DFT results

When YCl3 (P6_3/m, No. 176) is calculated with GW (G₀W₀@PBE), the calculated E_g^dir is 6.167 eV. When HfZr2TiO8 (P-4m2) is calculated with PBEsol, the heat of formation is -3.41 eV atom⁻¹. We ran LDA on PtGa2 (P4/mmm, No. 123) and found that its atomic volume is 16.3 Å^3/atom. In the lab, PtGa2 (Fm-3m) shows a volume of 17.21 Å³/atom (diffraction). When LiAlO2 (I4/mmm, No. 139) (external pressure of 8 GPa) is calculated with HSE06, the calculated E_g is 3.25 eV. We ran PBEsol+SOC on ordered Ta0.5Nb0.5P (P-6m2, No. 187) (biaxially strained by +1.5% in the (0001) plane) (remark: doubtful) and found that its mean density of states in a window of roughly ±0.2 eV centred on E_F is 0.204 states/eV per atom. We ran SevenNet-l3i5 (machine-learned potential) on SrCaZn4Bi4 (P2/m) and found that its atomic volume is 29.4 Å^3/atom. We ran SevenNet-l3i5 (machine-learned potential) on SrCaHfPbO6 (F-43m, No. 216) and found that its lowest optical phonon frequency at Γ (imaginary shown as negative) is -203.9 cm⁻¹. We ran r2SCAN on SrZn2Ge2 (I4/mmm, No. 139) and found that its mean density of states in a window of roughly ±0.2 eV centred on E_F is 0.178 states/eV per atom. We ran PBE on FePtNi (P3m1, No. 156) (biaxially strained by -0.5% in the (0001) plane) and found that its calculated E_g is 0.00 eV. We ran PBEsol on HfNbTi2O8 (P422, No. 89) and found that its maximum spin magnetic moment on a single atom is 0.552 μ_B. When Cd2Zn2S3Se (P3m1) is calculated with PET-OMat-S (machine-learned potential) (remark: without LO-TO splitting), the ω_max(Γ) is 310 cm⁻¹. When Al2B2N3Sb (Amm2, No. 38) (external pressure of 8 GPa) is calculated with PBEsol, the maximum first-shell bond length around boron is 1.451 Å and the ΔV/V is -8.954 %. When In8N5P3 (P3m1, No. 156) (biaxially strained by +1.5% in the (0001) plane) is calculated with PBE+D3(BJ), the calculated E_g is 0.00 eV. When TaSnS4 (P-6m2) is calculated with r²SCAN+rVV10, the atomic volume is 21.1 Å^3/atom. When Sc2NbVAl4Sb4 (C222) (+0.8% biaxial strain in the (010) plane) is calculated with PBEsol, the maximum first-shell bond length around aluminum is 3.604 Å and the out-of-plane strain normal to (010) is -0.301 %. When ordered Sn0.25Ge0.75Se (Pm, No. 6) (uniaxially strained by +2% along [100]) is calculated with rev-vdW-DF2 (remark: doubtful), the orientationally averaged effective hole mass (harmonic average) is 0.435 m0. When Ba2SrZr3O9 (Pmm2, No. 25) is calculated with MACE-MPA-0 (machine-learned potential), the G_VRH is 78.68 GPa, the VRH-averaged elastic modulus E is 199.9 GPa, the isotropic Poisson ratio (VRH) is 0.271, the longitudinal wave velocity of the polycrystalline aggregate is 6.644 km/s, the polycrystalline transverse sound velocity is 3.726 km/s and the Debye temperature from elastic constants is 498.0 K. We ran MS2 on ordered ScIn0.5Al0.5O3 (R3, No. 146) and found that its effective mass of electrons is 0.48 m0. When KYS2 (R-3m, No. 166) (biaxially strained by -1.5% in the (0001) plane) is calculated with PBE, the lowest optical phonon frequency at Γ (imaginary shown as negative) is 101.1 cm⁻¹, the average ε_∞ is 4.824, the n_avg (long-wavelength limit, mean over directions) is 2.196 and the birefringence n_∥ − n_⊥ relative to the optic axis is -0.277. When TaNbO5 (Pm, No. 6) (uniaxially strained by -1.5% along [100]) is calculated with PBE, the atomic volume is 14.0 Å^3/atom. We ran PBE on a nanosheet of AuAlSe2 (strained +1.5% along both in-plane axes) and found that its average nearest-neighbor distance ⟨d_NN⟩ is 2.454 Å, its thickness between the outermost atoms is 3.204 Å, its d_min(Au–first shell) is 2.567 Å and its maximum first-shell bond length around gold is 2.679 Å. When AgCu2Al3 (P2/m) is calculated with r2SCAN, the atomic volume is 14.3 Å^3/atom. When IrPt3 (P4/mmm, No. 123) ([100], [001] shear strain component = +3.6%) is calculated with PBE, the mean density of states in a window of roughly ±0.2 eV centred on E_F is 1.692 states/eV per atom, the E(ε) − E(0) is 6.391 meV per atom and the shear stress τ is 3.707 GPa. When GaPO4 (Pnma, No. 62) (fixed InPO4 cell) is calculated with LDA, the calculated E_g is 2.48 eV. Measurements on unstrained GaPO4 (P3121) find a band gap of 7.1 eV. When fcc Cu is calculated with r2SCAN, the K_0 is 162 GPa. In the lab, it shows a bulk modulus of 140 GPa (cold-drawn). We ran PET-OMat-S (machine-learned potential) on Co6HfZr2Si6 (C2/m, No. 12) (uniaxially strained by -0.75% along [100]) and found that its E(ε) − E(0) is 0.600 meV per atom and its σ (uniaxial, tension positive) is -1.914 GPa. When CaFe2B2O7 (R-3c) is calculated with PBE+U, the magnetic moment is 0.00 Bohr magnetons per atom. When MnFeP2 (Pmn2_1, No. 31) is calculated with PBEsol, the magnetic moment is 0.22 Bohr magnetons per atom. We ran PET-MAD-S 1.6 (machine-learned potential) on NbW2Mo3 (C2/m, No. 12) and found that its G_VRH is 94.35 GPa and its VRH-averaged elastic modulus E is 242.5 GPa. When BaLaGaO4 (I4mm, No. 107) (uniaxially strained by +3% along [001]) is calculated with PBE (remark: without LO-TO splitting), the ω_max(Γ) is 563 cm⁻¹. When ordered Sc0.5In0.5N (P4/mmm, No. 123) (uniaxially strained by +0.75% along [001]) is calculated with WC, the orientationally averaged effective hole mass (harmonic average) is 0.510 m0. When PdAuAg6 (P4/mmm, No. 123) is calculated with LDA, the mean density of states in a window of roughly ±0.2 eV centred on E_F is 0.236 states/eV per atom.